Computed values

- ScIr2P2 [P-3m1]: r2SCAN density 10.21 g/cm³, energy above competing phases 67 meV/atom, cohesive energy 6.00 eV/atom, states at Fermi level 0.44 per eV per atom
- Si2HI [P3m1]: r2SCAN+rVV10 density-of-states mass of the electrons 2.47 mₑ, electron mass in the lightest direction 0.23 mₑ, electron mass in the heaviest direction 3.35 mₑ, electrons' distance to the next band at their edge 1.00 eV, density-of-states mass of the holes 1.90 mₑ, hole mass in the lightest direction 0.73 mₑ
- CsRb$_{2}$Ag$_{3}$Bi$_{2}$ [R3m], element: Rb: r2SCAN, harmonic lowest optical phonon at Γ (negative if imaginary) by r2SCAN 23 cm⁻¹, highest phonon at Γ without the LO shift by r2SCAN 169 cm⁻¹, lowest phonon among the waves that double the cell (negative if imaginary) by r2SCAN 14 cm⁻¹, most imaginary phonon (negative, or 0 if there is none) by r2SCAN 0 cm⁻¹, top of the phonon spectrum by r2SCAN 173 cm⁻¹, mean phonon frequency by r2SCAN 66 cm⁻¹
- ScNbB$_{4}$ [P6/mmm]: r2SCAN energy of formation -0.97 eV/atom
- Na$_{2}$TlAgF$_{6}$ [R3]: HSE06 theoretical band gap 3.27 eV
- LiCa$_{2}$NF$_{2}$ [Immm]: r2SCAN net moment 0.00 μB/atom
- brannerite-type zinc metavanadate: PBEsol static permittivity 22.2; vs expt.: static permittivity 14.6 (polycrystal, microwave dielectric measurement)
- AlReO$_{2}$F$_{4}$ [P4/mmm]: r2SCAN+rVV10 least plasma energy over polarisations 0.06 eV, share of sunlight that a flat surface absorbs 38 %, plasmonic quality −ε1/ε2 at 633 nm 9.16, reflectance at 633 nm 64 %, transmittance of daylight through a film 10 nm thick 95 %, contrast of the reflectance between polarisations at 633 nm 89 points
- nickel orthotellurate [R3]: r2SCAN+U volume 10.4 Å³/atom; vs expt.: volume 10.34 Å³/atom (diffraction)
- ω-tungsten diboride: r2SCAN density 12.45 g/cm³, energy above competing phases 34 meV/atom, cohesive energy 7.12 eV/atom, states at Fermi level 0.25 per eV per atom; vs expt.: WB2 (hexagonal): density 12.75 g/cm³
- Ba2SnBrF5 [P4mm]: r2SCAN net moment 0.00 μB/atom
- CaNiAl4 [Cmcm]: phonons alone in r2SCAN, at 300 K mean free path of electrons at 300 K in r2SCAN 12.0 nm
- chalcopyrite silver aluminum selenide: an optimally tuned hybrid with spin-orbit coupling theoretical band gap 2.91 eV; vs expt.: band gap 2.55 eV
- α-triphosphorus pentanitride [C2/c]: HSE06 theoretical band gap 5.06 eV; vs expt.: P3N5 (amorphous): optical gap 5.1 eV (film, approximate value)
- AlOs(CN)5 [Imm2]: r2SCAN+rVV10 net moment 0.00 μB/atom
- ScAl$_{3}$C$_{3}$ [R3m]: r2SCAN+rVV10 theoretical least direct gap 1.86 eV